DFT results

Q: What does PET-OMat-S (machine-learned potential) give for hexagonal ZrIrAl (#194)?
A: The volume per atom is 17.5 Å3/atom.

Q: What does MACE-MPA-0 (machine-learned potential) give for orthorhombic VFe2 (#71) (remark: without LO-TO splitting)?
A: The highest phonon wavenumber at q = 0 (without LO–TO splitting) is 220 cm^-1.

Q: What does r2SCANh give for orthorhombic Ba4BiSbO8 (#65)?
A: The calculated band gap Eg is 2.74 eV.

Q: What does PET-OMat-S (machine-learned potential) give for rhombohedral BeHg2Zn2Te5 (#160)?
A: The bulk modulus is 40 GPa.

Task: estimate the EAM (force field) result for ZrPd2Au (I4/mmm) (at 20 GPa).
Answer: volume per atom 16.1 Å3/atom

Task: estimate the r2SCAN-L result for trigonal GeSn2C3 (#156).
Answer: hole effective mass (harmonic mean over directions) 0.295 m₀

Task: estimate the vdW-DF3-opt2 result for V4Pd (Fmmm).
Answer: volume per atom 13.5 Å3/atom

Task: estimate the rSCAN result for monoclinic CsNaTeBr4Cl2 (#5).
Answer: me* 1.87 m₀

Q: What does r2SCAN+D3(BJ) give for tetragonal Rb2Sc2F4BrCl3 (#107)?
A: The frequency of the highest optical mode at Γ in the computed cell is 583.5 cm^-1 and the RbScF2Cl2–RbScF2Br2 mixing energy (P4/mmm endmembers as reference) is 2.068 meV atom⁻¹.

Task: estimate the r2SCAN result for NaZnAsO4 (I-4) (remark: doubtful: two programs disagree under PBEsol).
Answer: distance from oxygen to the closest atom in its first coordination shell 1.693 angstrom and d_max from O to its first coordination shell 1.693 angstrom

Q: What does PET-OMat-S (machine-learned potential) give for rhombohedral ZnAlSbS (#160)?
A: The elastic tensor component C44 is 25.53 GPa, the νH is 0.272, the isotropic aggregate VP is 4.610 km/s, the transverse elastic wave velocity in the polycrystal is 2.581 km/s and the Debye characteristic temperature from elastic data is 290.9 K.

Task: estimate the vdW-DF-cx result for MoSi2-type Zr2Pd.
Answer: electronic density of states near the Fermi level (within about 0.2 eV) 0.698 states/eV per atom and mean Fermi velocity ⟨vF⟩ 4.109 10⁵ m/s

Q: What does r2SCAN give for monoclinic Ga2Al2PAs3 (#8)?
A: The total (electronic + ionic) dielectric constant is 11.3.

Task: estimate the HSE06 result for triclinic LiTe (#2).
Answer: calculated band gap Eg 0.67 eV

Q: What does r2SCAN give for tetragonal RbMg4Sb3 (#123)?
A: The volume per atom is 31.4 Å3/atom.

Q: What does PBEsol give for NaScSe2 (R-3m)?
A: The volume per atom is 22.5 Å3/atom.

Q: What does r2SCAN give for monoclinic ZnSc2GeN4 (#6)?
A: The me* is 0.23 m₀.

Task: estimate the PBEsol+U result for MgAg5 (F-43m).
Answer: calculated band gap Eg 0.00 eV

Task: estimate the HSE06 result for orthorhombic Ni5Al3 (#65) (biaxial ε∥ = +3%, (010) plane).
Answer: volume per atom 11.6 Å3/atom

Q: What does LDA give for tetragonal CdPtNiZn (#119) (remark: doubtful: it includes the strain energy of another functional's geometry)?
A: The E_form is -0.23 eV per atom.

Task: estimate the PBEsol result for half-Heusler DyPdBi (remark: not the ground state).
Answer: wavenumber of the lowest-lying optical phonon at the Brillouin zone centre (negative if imaginary) 116.5 cm^-1

Q: What does PET-MAD-S 1.6 (machine-learned potential) give for MgZnSe2 (Pmc21)?
A: The wavenumber of the lowest-lying optical phonon at the Brillouin zone centre (negative if imaginary) is 52.27 cm^-1, the κl,avg (300 K) is 13.72 W/m·K and the mean phonon thermal conductivity κph at 300 K, excluding phonon-isotope scattering is 14.57 W/m·K.

Task: estimate the PET-OMat-S (machine-learned potential) result for ScInAlN3 (P3m1).
Answer: modulus of rigidity (Hill average) 110.1 GPa, Young's modulus (Voigt–Reuss–Hill average) 277.4 GPa, elastic tensor component C11 360.1 GPa, elastic tensor component C12 132.0 GPa, elastic tensor component C13 84.74 GPa and elastic tensor component C33 407.6 GPa

Q: What does r2SCANh give for Ag2AuCoO4 (Pm) (remark: doubtful: it relaxed to a cell whose proportions differ from the given one's by over 8%)?
A: The calculated band gap Eg is 1.94 eV.

Task: estimate the GW (G₀W₀@HSE06) result for RuAl2 (Fddd) (-0.75% uniaxial strain along [010]).
Answer: calculated direct band gap 1.709 eV

Task: estimate the HSE06 result for rhombohedral CdZr2N (#166).
Answer: calculated band gap Eg 0.00 eV

Q: What does r2SCAN give for A7 elemental antimony (biaxial ε∥ = +3%, (10-10) plane)?
A: The volume per atom is 32.8 Å3/atom.
In experiments on unstrained Sb (R-3m), the volume is 30.21 Å³/atom (299 K, diffraction).

Task: estimate the HSE06 result for cubic ZrRhCo4 (#216).
Answer: E_form -0.33 eV per atom

Task: estimate the PBEsol result for tetragonal Ba4MgAl (#123).
Answer: bulk modulus 14 GPa

Q: What does SG4 give for rhombohedral ZnSiAs2 (zinc silicon diarsenide) (#160) (biaxial ε∥ = -2%, (11-20) plane)?
A: The volume per atom is 21.0 Å3/atom.

Task: estimate the HSE06 result for orthorhombic GePb5C2 (#25).
Answer: E_form 0.96 eV per atom

Q: What does MS2 give for tetragonal FeIr2Cd3 (#123) (lattice parameters set to FeIr2Al3 values)?
A: The magnetization M is 0.44 μ_B/atom.